Simulation summary

wurtzite LiBr | DFT (PBEsol) | static dielectric constant ε0 5 [experiment: LiBr (Fm-3m): static permittivity 13.2 (single crystal, 293 K, at 1 kHz)]
ordered Mg0.75Hg0.25O [Cmmm] | DFT (PBE) (remark: doubtful) | static dielectric constant ε0 24
KO3Br [R3m], (0001) plane strained biaxially by -1% | DFT (PBE) | static dielectric constant ε0 6 [experiment: unstrained KO3Br (R3m): static permittivity 7.3 (298 K, at 2 MHz)]
calcite (CaCO3), at a pressure of 2 GPa | DFT (PBEsol) | static dielectric constant ε0 9 [experiment: CaCO3 (calcite, R-3c) at ambient pressure: static permittivity 8 (300 K)]
NaAgClBr [R3m], (0001) plane strained biaxially by +0.75% | DFT (PBEsol) | static dielectric constant ε0 9
hexagonal La2O3 | DFT (PBE) | static dielectric constant ε0 31 [experiment: static permittivity 30 (approximate value)]
tetragonal SrHfO3, ε = +2.25% along [100], all other strain components zero | DFT (PBE) | static dielectric constant ε0 54 [experiment: unstrained SrHfO3 (orthorhombic perovskite, Pnma): static permittivity 26.2 (300 K, parallel-plate capacitance)]
GaP [R-3m], +1.5% biaxial strain in the (0001) plane, other dimensions held | DFT (PBEsol) (remark: doubtful) | static dielectric constant ε0 14 [experiment: unstrained GaP (zincblende, F-43m): static permittivity 11.1 (300 K)]